monoclinic ZrSnPtSe6 (Cm)
functional: vdW-DF-C09
volume: 24.0 Å³ per atom

trigonal SnSi5 (P3m1), (0001) in-plane biaxial strain of -1.5%
functional: GGA-PBEsol
volume: 21.6 Å³ per atom

monoclinic TaAu4 (C2/m)
functional: BEEF-vdW
volume: 18.1 Å³ per atom

monoclinic Ge2PtSe2S4 (Cm)
functional: rVV10
volume: 21.3 Å³ per atom

orthorhombic Mg3ZnO4 (Cmmm), (001) in-plane biaxial strain of +3.6%
functional: GGA-PBEsol
volume: 10.0 Å³ per atom

tetragonal MgZr2Ga (P4/mmm)
functional: HSE06 hybrid DFT
volume: 19.9 Å³ per atom

tetragonal OsO4 (I-42m), P = 2 GPa
functional: r²SCAN+D3(BJ)
volume: 14.0 Å³ per atom
experimental value: OsO4 (C2) at ambient pressure: volume = 16.43 Å³/atom (diffraction)

monoclinic CrCuTe4 (P2/m), (100) in-plane biaxial strain of +3%
functional: r²SCAN+rVV10
volume: 27.2 Å³ per atom